melilite-type Eu2MgSi2O7: calculated and measured properties

### Net moment
| source | value | notes |
|---|---|---|
| PBE+U | 1.167 μB/atom | calculated |
| r²SCAN | 1.167 μB/atom | calculated |
| expt. | 1.1 μB | saturation moment per atom, powder, M(H) up to 9 T at 1.8 K |

### Lattice constant a
| source | value | notes |
|---|---|---|
| PBE+U | 8.092 Å | calculated |
| PBEsol | 7.982 Å | calculated |
| expt. | 8.014 Å | 295 K, powder XRD |

### Volume
| source | value | notes |
|---|---|---|
| r²SCAN | 13.73 Å³/atom | calculated |
| PBE+U | 14.28 Å³/atom | calculated |
| expt. | 13.84 Å³/atom | 293 K, diffraction |

### Lattice constant c
| source | value | notes |
|---|---|---|
| PBEsol | 5.102 Å | calculated |
| PBE+U | 5.234 Å | calculated |
| expt. | 5.171 Å | 295 K, powder XRD |